Simulation summary

When CuCl (F-43m) is measured, the volume is 19.90 Å³/atom (diffraction). With PBEsol, we obtain for zinc-blende CuCl (F-43m) an atomic volume of 19 Å³/atom.